Crystal, Space group, Case, observed, Functional, Remark, Result
In₄Ga₂As₃Sb₃, No. 156, -, -, PET-MAD-S 1.6 (machine-learned potential), -, compression modulus 49 GPa
Nb3Ir, Pm-3n, -, -, LDA, "doubtful: the k-mesh, or the interpolation on it, may be too coarse", DOS within ~0.2 eV of E_F 0.671 states/eV per atom
L10 iron platinum, No. 123, -0.5% biaxial strain in the (001) plane, unstrained FePt (P4/mmm): volume 13.70 Å³/atom (diffraction), LDA, -, volume per atom 13.0 Å³ per atom
NaMoO₃, No. 167, -, -, PBEsol, -, DOS within ~0.2 eV of E_F 0.215 states/eV per atom